[r2SCAN meta-GGA] Co2Ba3O7 (space group Ccce, no. 68): bulk modulus = 97 GPa
[r²SCAN+rVV10] Ga2V3O8 (space group R-3m): calculated density = 5.09 g cm⁻³, signed distance to the hull of all other phases (positive above) = 63 meV atom⁻¹, cohesion energy = 5.80 eV per atom
[HSE06, as a correction to r²SCAN] lead(II) pyrophosphate (space group P-1, no. 2), (0 0 1) surface plane: HSE06 electron affinity = 1.94 eV, IP_HSE06 = 6.85 eV
[r2SCAN meta-GGA] NiZr3B3 (space group Cmcm, no. 63), (0 1 0) surface plane, spin-restricted: work function Φ = 3.42 eV
[r2SCAN meta-GGA] hexagonal Mn5Si3 (space group P63/mcm): atomic volume = 12.6 Å3/atom [experiment: volume = 12.38 Å³/atom (diffraction)]
[r2SCAN meta-GGA] Pb15CaTe16 (space group Im-3m, no. 229), (1 0 0) surface plane: surface energy σ = 0.22 J/m²
[r2SCAN meta-GGA] Ir3TaTi4 (space group Im-3m, no. 229): ΔE_f = -0.78 eV per atom
[r²SCAN+rVV10] Sr4CaO5 (space group I4/m): atomic volume = 16.3 Å3/atom
[r2SCAN meta-GGA] Sr3(BO3)2 (space group R-3c), no spin: calculated density = 4.26 g cm⁻³, cohesion energy = 6.26 eV per atom
[r2SCAN meta-GGA] AuSi7O16 (space group C2, no. 5): ΔE_f = -2.56 eV per atom
[r²SCAN+U] NiZnO2 (space group R-3m, no. 166), neutral Ni vacancy, Ni-rich growth conditions: defect formation enthalpy ΔH_f = 3.52 eV
[G0W0 with spin-orbit coupling] Ge2Sb2S5 (space group P-3m1, no. 164): calculated energy gap = 0.76 eV
[DFT (PBEsol)] Sn4Mg4La3 (space group Immm, no. 71): ΔE_f = -0.57 eV per atom
[r2SCAN meta-GGA] Ta2NbAlB8 (space group P6/mmm), (0001) surface: surface energy σ = 1.14 J/m²
[RPBE] V6LiSe8 (space group P1, no. 1), (0 1 0) surface plane, slab: large: H adsorption energy (RPBE) = 0.37 eV
[r2SCAN meta-GGA] Ga2Mg2SrN4 (space group P4/m, no. 83), (1 0 0) surface plane: surface energy σ = 1.41 J/m²
[r²SCAN+rVV10] Ag2In2GeSe6 (space group Cc), (11-1) surface: surface energy σ = 0.42 J/m²
[HSE06 hybrid DFT] WSn3O6 (space group C2/c, no. 15): calculated energy gap = 2.79 eV
[r2SCAN meta-GGA] Zn3Ni4V (space group P4/mmm, no. 123): atomic volume = 11.6 Å3/atom
[r2SCAN meta-GGA] monoclinic MnCuO2, (1 0 0) surface plane: surface energy σ = 0.40 J/m²
[r²SCAN+rVV10, averaged at 300 K] GaAgSeS (space group Cc, no. 9): direction-averaged hole mass = 0.63 mₑ
[the study of a defect in HSE06 (with r²SCAN's lattice and size correction)] Be2ZnSe3 (space group Cc, no. 9), substitutional In impurity at the Zn site: HSE06 donor charge transition level below the conduction band minimum = 0.71 eV, HSE06 acceptor ionisation energy of the defect, measured from the top of the valence band = 2.92 eV, HSE06 trap depth of the deepest defect level, relative to the nearest band edge = 0.71 eV
[r²SCANh] Ta8Zn7CdO28 (space group C2, no. 5), spin-restricted: calculated energy gap = 5.22 eV
[r2SCAN meta-GGA] Ti2Ta3W (space group P-1): bulk modulus = 182 GPa